Calculated properties

compound; symmetry; system; expt.; method; remark; result
NbMo8; No. 139; +0.5% equibiaxial strain in (001); -; GGA-PBEsol; -; "electronic DOS in a window of about ±0.2 eV centered on the Fermi energy 0.567 states/eV per atom; strain energy 1.290 meV/atom; ⟨σ_∥⟩ (tension positive) 2.594 GPa"
dichromium phosphide; No. 225; -; Cr2P (Imm2): volume 12.10 Å³/atom (diffraction); r²SCAN; doubtful; volume per atom 14.6 A^3/atom
platinum ditelluride; No. 164; -1% equibiaxial strain in (0001); PtTe2 (layered 1T, P-3m1): band gap 0.5 eV (monolayer, scanning tunneling spectroscopy); LDA; doubtful: it relaxed to a cell whose proportions differ from the given one's by over 8%; calculated band gap E_g 0.00 eV
WTi2IrO8; No. 35; ε_[001] = -0.75%, uniaxial; -; r²SCAN; -; "longest Ti bond length in the first coordination shell 2.055 Å; ⟨ε_⊥⟩ 0.247 %"
Zn2CdBe4STe6; No. 8; -; -; PET-MAD-S 1.6 (machine-learned potential); without LO-TO splitting; highest optical phonon frequency at Γ 508 cm-1
Sc6Zn6SnPb2; No. 12; -; -; r²SCAN; -; "mass density 6.722 g/cm^3; mean nearest-neighbor separation 2.686 Å; lattice parameter along the a axis 7.976 Å; lattice constant b 13.64 Å; length of lattice vector c 5.451 Å; conventional-cell β 95.51 degrees"
NdCuSi; P4/nmm; -; -; r²SCAN; -; formation enthalpy -0.59 eV/atom
MoCu3Co2; No. 187; -; -; LDA; -; total magnetic moment per atom 0.54 μB/atom
calcite-type indium borate; No. 167; -; -; GW (G0W0 from PBE); -; calculated direct band gap 5.281 eV
Sc2Ag; I4/mmm; -; -; GGA-PBEsol; -; formation enthalpy -0.16 eV/atom
CoRuAs; No. 216; -; -; r²SCAN; -; "electronic DOS in a window of about ±0.2 eV centered on the Fermi energy 1.213 states/eV per atom; mean Fermi speed 3.692 10⁵ m/s; spin polarisation of the electronic states near the Fermi level -51.09 %; polycrystalline shear modulus in the Voigt-Reuss-Hill approximation 46.19 GPa; E_VRH 128.6 GPa; single-crystal elastic constant C11 290.4 GPa"
rock-salt ScP; Fm-3m; -; volume 18.74 Å³/atom (diffraction); HSE; -; volume per atom 18.7 A^3/atom
Au2CuIn; No. 123; -; -; GGA-PBEsol; -; volume per atom 16.6 A^3/atom
Zn8SeTe7; No. 25; -; -; LDA; -; CBM effective mass 0.08 m_e
Ga2CrTeO8; No. 65; -; -; LDA (VWN); -; total magnetic moment per atom 0.17 μB/atom
GST124; No. 160; ε_[11-20] = +2.4%, uniaxial; -; rev-vdW-DF2; -; volume per atom 32.0 A^3/atom